Calculated properties

[r2SCAN+D3(BJ)] BiP4Sb3Se4 [P1] (remark: without LO-TO splitting): highest phonon wavenumber at q = 0 (without LO–TO splitting) = 413 cm-1
[MACE-MPA-0 (machine-learned potential)] LiNaTe [P4/nmm]: average volume per atom = 25.2 Å³/atom [lab value: LiNaTe (Pnma): volume 25.07 Å³/atom (diffraction)]
[sX-LDA] As2AuBa2Ni [P-6m2]: electronic density of states near the Fermi level (within about 0.2 eV) = 0.199 states/eV per atom
[LDA] F7Li3Si [Cm]: me* = 0.75 m_0